{"formula": "GaAlO₃", "sg": "R3c", "xc": "SevenNet-l3i5 (machine-learned potential)", "volume [Å3/atom]": 9.4}
{"formula": "MgCdZnO₃", "sg": "P3m1", "xc": "MACE-MPA-0 (machine-learned potential)", "volume [Å3/atom]": 13.8}
{"formula": "LaAgO₃", "sg": "Pm3̄m", "case": "pressurized to 15 GPa", "xc": "rSCAN", "volume [Å3/atom]": 12.4}
{"formula": "SnWO₅", "sg": "Cm", "case": "(001) plane strained biaxially by -0.75%", "xc": "PET-MAD-S 1.6 (machine-learned potential)", "volume [Å3/atom]": 12.7}
{"formula": "rock-salt LiBr", "sg": "Fm-3m", "case": "at 1 GPa", "xc": "GGA-PBE", "volume [Å3/atom]": 20.3, "experiment": "LiBr (Fm-3m) at ambient pressure: volume 20.81 Å³/atom (diffraction)"}
{"formula": "SnCdSSe", "sg": "R3m", "xc": "DFT-LDA", "volume [Å3/atom]": 22.3}
{"formula": "titanium dichloride (TiCl₂)", "sg": "Fm3̄m", "xc": "GGA-PBE", "volume [Å3/atom]": 20.4}
{"formula": "PtNiSi2", "sg": "Pmn21", "case": "-1.5% uniaxial strain along [010]", "xc": "GGA-PBE", "volume [Å3/atom]": 13.8}